{"formula": "Zn3GaAlS6", "sg": "R3m, No. 160", "xc": "PBEsol", "volume [Å³/atom]": 19}
{"formula": "Rh2FeGa", "sg": "P4/mmm, No. 123", "xc": "HISS", "volume [Å³/atom]": 13}
{"formula": "Sn2TiSe4Te2", "sg": "C2/m", "xc": "HSE06+D3(BJ)", "volume [Å³/atom]": 25}
{"formula": "InAl3PAs3", "sg": "Pmm2", "case": "-1% uniaxial strain along [010]", "xc": "PBEsol", "volume [Å³/atom]": 23}
{"formula": "ordered Mg0.5Zn0.5S", "sg": "I-42d, No. 122", "xc": "PET-OMAD-S+D3(BJ) (machine-learned potential)", "volume [Å³/atom]": 20}
{"formula": "CeCuGe", "sg": "P63/mmc, No. 194", "case": "+1.6% biaxial strain in the (0001) plane", "xc": "r2SCAN", "remark": "doubtful: the run may have ended in a false, metastable or unconverged electronic or spin state", "volume [Å³/atom]": 21, "observed": "unstrained CeCuGe (P63/mmc): volume = 20.97 Å³/atom (diffraction)"}
{"formula": "Sn4C5", "sg": "I4/m, No. 87", "xc": "r2SCAN", "volume [Å³/atom]": 14}
{"formula": "ordered GaP0.75Sb0.25", "sg": "P3m1, No. 156", "xc": "MACE-MPA-0 (machine-learned potential)", "volume [Å³/atom]": 23}
{"formula": "Sr2SnO4 (distrontium stannate)", "sg": "Cmce, No. 64", "case": "-2% biaxial strain in the (100) plane", "xc": "HSE06", "volume [Å³/atom]": 14}
{"formula": "BaAg2SnS4", "sg": "I222", "xc": "HISS", "volume [Å³/atom]": 25, "observed": "volume = 24.78 Å³/atom (diffraction)"}
{"formula": "WTiSi3C5", "sg": "P3m1, No. 156", "case": "-1.6% uniaxial strain along [11-20]", "xc": "r²SCAN+D3(BJ)-ATM+SOC", "volume [Å³/atom]": 11}
{"formula": "Si5C", "sg": "P-6m2, No. 187", "xc": "PET-OMAD-S (machine-learned potential)", "volume [Å³/atom]": 16}
{"formula": "GaP (gallium(III) phosphide)", "sg": "P-6m2, No. 187", "xc": "rSCAN", "volume [Å³/atom]": 17, "observed": "GaP (F-43m): volume = 20.24 Å³/atom (diffraction)"}
{"formula": "TaHfWMo", "sg": "F-43m, No. 216", "xc": "PBEsol", "volume [Å³/atom]": 17}
{"formula": "Ba2CuZnGa2", "sg": "P-6m2, No. 187", "xc": "PBEsol", "volume [Å³/atom]": 26}
{"formula": "BaPb3SbSe2Br", "sg": "Immm, No. 71", "xc": "r2SCAN", "volume [Å³/atom]": 34}
{"formula": "CrHfAs2", "sg": "P-3m1, No. 164", "case": "+2% biaxial strain in the (0001) plane", "xc": "HSEsol", "volume [Å³/atom]": 18}
{"formula": "Cd2SrS3", "sg": "Immm, No. 71", "xc": "r²SCAN+rVV10", "volume [Å³/atom]": 22}
{"formula": "ordered Mn3In0.5Ga0.5C", "sg": "Fm-3m, No. 225", "case": "+2% uniaxial strain along [001]", "xc": "PET-OMat-S (machine-learned potential)", "volume [Å³/atom]": 12}
{"formula": "EuMg2Au", "sg": "Cmcm", "xc": "HSE06", "volume [Å³/atom]": 26}
{"formula": "Cd2OSe", "sg": "I-42d", "xc": "PET-OMat-S (machine-learned potential)", "volume [Å³/atom]": 23}
{"formula": "MgScZr", "sg": "I4mm", "xc": "PBEsol", "volume [Å³/atom]": 23}
{"formula": "ordered Mg0.5Hg0.5SnAs1.5P0.5", "sg": "P1, No. 1", "xc": "vdW-DF2", "volume [Å³/atom]": 31}
{"formula": "WTaTe4", "sg": "R3m, No. 160", "xc": "r²SCAN+rVV10", "volume [Å³/atom]": 27}
{"formula": "In3AlNAs3", "sg": "Cm, No. 8", "xc": "LDA", "volume [Å³/atom]": 23}
{"formula": "YIrInGa4", "sg": "P4/mmm", "xc": "r2SCAN", "volume [Å³/atom]": 19}
{"formula": "TiRh3", "sg": "Pm-3m", "xc": "PBEsol", "volume [Å³/atom]": 14, "observed": "volume = 13.96 Å³/atom (diffraction)"}
{"formula": "CoB2", "sg": "P63/mmc", "xc": "rVV10", "volume [Å³/atom]": 8}
{"formula": "CsYCdSe3", "sg": "Cmcm", "xc": "HSE06", "volume [Å³/atom]": 32, "observed": "volume = 30.91 Å³/atom (153 K, diffraction)"}
{"formula": "LaRuRhAs2", "sg": "I-4m2, No. 119", "xc": "r2SCAN", "volume [Å³/atom]": 19}
{"formula": "ScZrGa4", "sg": "F-43m, No. 216", "xc": "r²SCAN+SOC", "volume [Å³/atom]": 17}
{"formula": "SrHfPd2", "sg": "P4/mmm, No. 123", "xc": "r2SCAN", "volume [Å³/atom]": 22}